{"formula": "nine-layer rhombohedral BaRuO3", "xc": "HSE06+D3", "energy of formation [eV/atom]": -1.94}
{"formula": "SrSn2Se4", "sg": "No. 43", "xc": "HSE06, corrected for spin-orbit coupling", "remark": "it relaxed far from the starting structure", "energy of formation [eV/atom]": -0.91}
{"formula": "C15 ZrMo2", "xc": "PBEsol", "bulk modulus [GPa]": 202, "expt.": "bulk modulus = 200.4 GPa"}
{"formula": "Ag3CuS2", "sg": "No. 141", "xc": "r2SCAN+D3", "energy of formation [eV/atom]": -0.12}
{"formula": "cubic double perovskite Sr2AlNbO6", "xc": "B3LYP", "remark": "of the electrons alone, at long wavelengths", "refractive index": 2.00, "birefringence": 0.000}
{"formula": "CsYCdSe3", "sg": "No. 63", "case": "on the r2SCAN+rVV10 structure", "xc": "CAM-B3LYP", "calculated band gap [eV]": 5.73, "expt.": "optical gap = 2.54 eV (for light along the 11.1 Å axis, at an unstated temperature, by optical absorption, on a single crystal)"}
{"formula": "wurtzite CdS", "sg": "No. 186", "xc": "B3LYP", "static permittivity": 9.3, "expt.": "static permittivity = 8.9 (hexagonal, single crystal)"}
{"formula": "BiTeCl", "sg": "No. 186", "xc": "r²SCAN", "volume [Å³/atom]": 34.7}